Simulation summary

With PBEsol, we obtain for langasite-type Ba₃Ga₃NbO₁₄Si₂ a volume of 14.1 Å³ per atom. Calculations on NbO₆Pb₂Ti (P4/mmm, no. 123) with LDA yield a volume of 12.3 Å³ per atom. Calculations on AgCuGa₂Se₄ (I4̄, no. 82) (at 1.5 GPa) with PBEsol yield a volume of 22.6 Å³ per atom. Calculations on FePd₂Pt (Pmmm, no. 47) (+1.6% uniaxial strain along [010]) with PBEsol yield a volume of 14.1 Å³ per atom. Calculations on LaNiSi (I4₁md, no. 109) with PBE yield a volume of 20.7 Å³ per atom. In the lab, unstrained Cs3Bi2Br9 (P-3m1) shows a volume of 38.79 Å³/atom (diffraction). Calculations on Cs3Bi2Br9 (P-3m1) (+1.5% uniaxial strain along [1-100]) with PET-MAD-S 1.6 (machine-learned potential) yield a volume of 39.8 Å³ per atom. Experimentally, unstrained Si3N4 (P63/m) has a volume of 10.39 Å³/atom (200 K, diffraction). With PBE, we obtain for β-silicon nitride (+1% uniaxial strain along [1-100]) a volume of 10.7 Å³ per atom. Calculations on Si₂TaTi (P6̄m2, no. 187) with LDA yield a volume of 14.8 Å³ per atom. With PBEsol, we obtain for FeSi-type ruthenium monosilicide (P2₁3, no. 198) (-3% uniaxial strain along [111]) a volume of 12.7 Å³ per atom. Calculations on Ti2V4TaNbSi8 (Amm2) (-2.4% uniaxial strain along [100]) with PBEsol yield a volume of 14.0 Å³ per atom. Calculations on BaPbSO6 (F-43m) with LDA yield a volume of 14.9 Å³ per atom. Experimentally, FePO4 (P3121) has a volume of 13.62 Å³/atom (173 K, diffraction). Calculations on FePO4 (Cmcm) (spins ferromagnetic) with r²SCAN yield a volume of 10.8 Å³ per atom. With PET-OMat-S+D3(BJ) (machine-learned potential), we obtain for AlAs₄BGa₂ (Pm, no. 6) a volume of 20.4 Å³ per atom. With MACE-MPA-0 (machine-learned potential), we obtain for In2GaAlS6 (Cm) a volume of 21.7 Å³ per atom. In experiments on unstrained Li2MnO3 (C2/m), the volume is 8.24 Å³/atom (diffraction). Calculations on layered Li2MnO3 (C2/m) (-1.5% biaxial strain in the (001) plane) with MACE-MPA-0 (machine-learned potential) yield a volume of 8.5 Å³ per atom. With r²SCAN, we obtain for K2TiWO6 (P4/mmm) a volume of 12.1 Å³ per atom. With PBE, we obtain for IrPtGeSi (Pm) (+1.5% biaxial strain in the (001) plane) a volume of 15.9 Å³ per atom. With PBEsol, we obtain for Cl₆Cs₂GeSn (P4/mmm, no. 123) (at 8 GPa) a volume of 25.5 Å³ per atom. With PBEsol, we obtain for CaZn3O4 (P3m1) a volume of 13.1 Å³ per atom. Calculations on As₃Ga₂In (I4̄m2, no. 119) with PET-OMat-S (machine-learned potential) yield a volume of 25.7 Å³ per atom. With PBEsol, we obtain for Ba3GeS4 (Pm-3m) a volume of 29.5 Å³ per atom. With PBEsol, we obtain for BaO₆SrTiZr (F4̄3m, no. 216) a volume of 13.3 Å³ per atom. With revPBE, we obtain for HfO₆SiSn (P222₁, no. 17) (P2221 order with 100% unlike pairs) a volume of 20.7 Å³ per atom. Calculations on FeMnNi (I4mm, no. 107) (+0.75% biaxial strain in the (001) plane) with PET-OMat-S (machine-learned potential) yield a volume of 11.4 Å³ per atom. With MACE-MPA-0 (machine-learned potential), we obtain for Hg5S4Te (I-4m2) a volume of 29.0 Å³ per atom. In the lab, unstrained AgMg (Pm-3m) shows a volume of 16.85 Å³/atom (diffraction). With PBEsol, we obtain for CsCl-type AgMg (-1.5% biaxial strain in the (111) plane) a volume of 17.3 Å³ per atom. With rVV10, we obtain for Ta2Si4C5 (R-3m) (at 3 GPa) a volume of 11.4 Å³ per atom. In experiments on Ni (Fm-3m), the volume is 10.94 Å³/atom (diffraction). Calculations on fcc nickel with PBE yield a volume of 10.9 Å³ per atom. With PBE, we obtain for GeNiRuSi (Pm, no. 6) (-3% biaxial strain in the (001) plane) a volume of 13.2 Å³ per atom. With CHGNet 0.3.0 (machine-learned potential), we obtain for Hf3TiS8 (I-42m) a volume of 19.8 Å³ per atom. With GFN1-xTB (tight binding), we obtain for B2NP (P-6m2) (remark: doubtful: it relaxed to a cell whose proportions differ from the given one's by over 8%) a volume of 11.7 Å³ per atom. With rev-vdW-DF2, we obtain for ordered Sn₀.₄Ge₀.₆Se (C2/m, no. 12) (-1% biaxial strain in the (001) plane) a volume of 25.0 Å³ per atom.